First-principles data

Q: What does RPBE give for AuCd-type IrMo?
A: The cell parameter a is 4.4719 Å, the unit-cell edge length b is 2.7861 Å and the lattice parameter c is 4.8646 Å.
In experiments on it, a = 4.429, b = 2.752, c = 4.804 Å (polycrystal, X-ray powder diffraction, on the paper's own axes).

Q: What does LAK on r²SCAN geometries give for an O atom (bonded to 3 In; 3.55 Å from the defect) at interstitial H (charge -1; as H on metal; nearest metals In at 2.0 Å, In at 2.0 Å, In at 2.5 Å, In at 3.0 Å and Zn at 3.1 Å) in amorphous phase of In-Ga-Zn-O with 10:1:1 cation stoichiometry (remark: such values missed their lab check; a learned potential made the glass; usually not the lowest form at this charge)?
A: The ¹⁷O C_Q is 3.76 MHz.

Q: What does scalar-relativistic r²SCAN give for an isolated pair of neutral Cd and Os atoms (lowest electronic state found)?
A: The energy spacing of the two most stable electronic configurations identified at an interatomic distance of 1.8 Å is 0.31 eV, the energy spacing of the two most stable electronic configurations identified at an interatomic distance of 2 Å is 0.18 eV, the energy spacing of the two most stable electronic configurations identified at an interatomic distance of 2.2 Å is 0.21 eV, the energy spacing of the two most stable electronic configurations identified at an interatomic distance of 2.4 Å is 0.13 eV and the energy spacing of the two most stable electronic configurations identified at an interatomic distance of 2.6 Å is 0.05 eV.

Q: What does HSE06 on r²SCAN geometries give for a Zn atom (bonded to 4 O; 2.99 Å from the defect) at an O vacancy (charge +2; the missing O was bonded to 1 In and 2 Ga; nearest metals In at 2.1 Å, Ga at 2.6 Å, Ga at 2.7 Å, Ga at 2.8 Å and Zn at 3.0 Å) in amorphous InGaZnO$_{4}$ (remark: such values missed their lab check; a learned potential made the glass; includes a lasting rearrangement of the glass)?
A: The ⁶⁷Zn C_Q is 31.6 MHz.

Task: estimate the optB88-vdW//rev-vdW-DF2 result for CH$_{3}$NC(CH$_{3}$)NCH$_{2}$ adsorbed on the Ir(111) surface (remark: the same calculation in rev-vdW-DF2 missed its lab check on binding energies).
Answer: harmonic ΔG$_{ads}$ at 200 °C, 10 Pa -1.68 eV, harmonic ΔG$_{ads}$ at 300 °C, 10 Pa -1.37 eV and harmonic ΔG$_{ads}$ at 400 °C, 10 Pa -1.06 eV

Q: What does rev-vdW-DF2 give for B substituting for one Ti atom at a depth of 1.3 Å in Al-terminated γ-TiAl(110) (planes indexed using the cell with four atoms) (remark: metastable, as a structure with a displaced host atom lies lower)?
A: The B height above the topmost atoms of the clean surface is -0.72 Å, the B offset from the lattice site is 0.59 Å, the shortest d(B–Al) is 2.42 Å, the shortest d(B–Ti) is 2.69 Å, the atoms-in-molecules (AIM) charge of boron is -1.65 e and the maximum host-atom displacement Δr$_{max}$ is 0.23 Å.

Task: estimate the r²SCAN+rVV10 result for m-phase HfO$_{2}$ (P21/c) with a titanium content of 12.5% of all cations (σ = 0, single SQS configuration, Hf$_{28}$Ti$_{4}$O$_{64}$).
Answer: volumetric mass density 9.589 g/cm^3 and effective polar optical phonon frequency 335 cm^-1

Task: estimate the ωB97M-V/SMD//B3LYP-D4 with 12 explicit outer waters plus a DLPNO-CCSD(T) correction found without them result for the aqueous-phase reaction MoO$_{2}$Cl(OH)(H$_{2}$O)$_{2}$ → MoO$_{3}$Cl⁻ + 2 H$_{2}$O + H⁺ (remark: the same calculation in ωB97M-V/SMD missed its lab check; the method's mean absolute error on like measurements is 1.9 log units).
Answer: acid dissociation constant (pKa) at 25 °C 5.3